DFT results

Formula & Space group & lab value & Method & Result \\
\hline
NaBiTi2O6 & I4mm & - & r2SCAN meta-GGA & V/N 13 Å³ per atom \\
MgYB & P-3m1 & - & r2SCAN meta-GGA & net spin moment 0.1 μ_B/atom \\
Cs2NaCeF6 & P-3m1 & - & r2SCAN+U & formation energy from the elements -3.5 eV/atom \\
chalcopyrite lithium indium selenide & I-42d & - & r2SCAN meta-GGA & V/N 26 Å³ per atom \\
Nb3Bi2Te5 & I-43m & - & r2SCAN+rVV10 & formation energy from the elements -0.4 eV/atom \\
VFeCs2O5 & Ima2 & - & r2SCAN+U & maximum on-site magnetic moment 3.70 μ_B; magnetisation μ0M 0.00 T; FM stabilisation energy against the most favourable competing order -188 meV per magnetic atom \\
IrCoMnSi & P4_2/mmc & - & r2SCAN meta-GGA & ρ 11.21 g/cm3; energy relative to competing phases 38 meV atom⁻¹; cohesive energy Ec 5.47 eV/atom; electronic density of states at the Fermi level N(EF) 0.19 per eV per atom \\
WNiSrO6 & P312 & - & r2SCAN+U & net spin moment 0.0 μ_B/atom \\
PdRb3H5 & P4/mbm & - & r2SCAN meta-GGA & ρ 3.40 g/cm3; energy relative to competing phases -1 meV atom⁻¹; cohesive energy Ec 2.33 eV/atom \\
ScY7O12 & I2_12_12_1 & - & r2SCAN meta-GGA & ρ 4.91 g/cm3; energy relative to competing phases 16 meV atom⁻¹; cohesive energy Ec 7.20 eV/atom \\
K4(CO3)(O2) & P-1 & - & DFT (PBEsol) & V/N 18 Å³ per atom \\
ScAg2In & Fm-3m & - & DFT (PBE) & formation energy from the elements -0.3 eV/atom \\
HgSi2O4 & P6/mmm & - & r2SCAN+rVV10 & net spin moment 0.0 μ_B/atom \\
Sn4Pd5Mn4 & P-43m & - & r2SCAN meta-GGA & maximum on-site magnetic moment 4.13 μ_B; magnetisation μ0M 0.79 T; magnitude of the spin polarization at the Fermi level 19 %; FM stabilisation energy against the most favourable competing order 5 meV per magnetic atom \\
V2SiC & P6_3/mmc & - & r2SCAN meta-GGA & elastic shear modulus 132 GPa; tensile modulus 330 GPa \\
Os3NiSi4 & R3 & - & r2SCAN meta-GGA & formation energy from the elements -0.3 eV/atom \\
Zr2OCl & P-3m1 & - & r2SCAN+rVV10 & ρ 5.81 g/cm3; energy relative to competing phases 226 meV atom⁻¹; cohesive energy Ec 6.08 eV/atom; electronic density of states at the Fermi level N(EF) 0.30 per eV per atom \\
Mn4AsCl5 & P31m & - & r2SCAN+U & V/N 29 Å³ per atom \\
Sn4SrK2 & I4/mcm & - & r2SCAN meta-GGA & formation energy from the elements -0.4 eV/atom \\
MgIn2Se4 (magnesium indium selenide) & I-42m & - & QSGW & QSGW direct band gap 2.93 eV \\
CsI3 & Pnma & formation enthalpy = -361.9 kJ/mol, or -0.9377 eV/atom (298.15 K, National Bureau of Standards evaluation of measurements) & r2SCAN+rVV10 & formation energy from the elements -1.0 eV/atom \\
GaMnI & P-3m1 & - & r2SCAN+rVV10 & V/N 25 Å³ per atom \\
Pb2Pd3S2 & Cmcm & Pb2Pd3S2 (laflammeite, monoclinic): density = 9.41 g/cm³ (natural mineral, calculated from X-ray cell) & r2SCAN meta-GGA & ρ 8.93 g/cm3; cohesive energy Ec 3.89 eV/atom; electronic density of states at the Fermi level N(EF) 0.218 per eV per atom \\
ScCo3C & P63/mmc & - & r2SCAN meta-GGA & formation energy from the elements -0.1 eV/atom \\